First-principles data

compound  space group  system  experiment  method  remark  result
CuGe2P3  Cc  -  CuGe2P3 (phase not stated): band gap 0.9 eV (298 K)  optPBE-vdW  -  calculated energy gap 0.00 eV
HfCoGa2  Cmcm  +2% biaxial strain in the (100) plane  unstrained HfCoGa2 (I4mm): volume 15.17 Å³/atom (diffraction)  PET-OMat-S (machine-learned potential)  -  mean atomic volume 15.6 Å³/atom
BaBi2Nb2O9  I4/mmm  -  -  MACE-MPA-0+D3(BJ) (machine-learned potential)  -  mean atomic volume 14.0 Å³/atom
La4Zn4Mg3In  Pm  -  -  PET-OMat-S (machine-learned potential)  without LO-TO splitting  highest Γ-point phonon frequency 237 cm^-1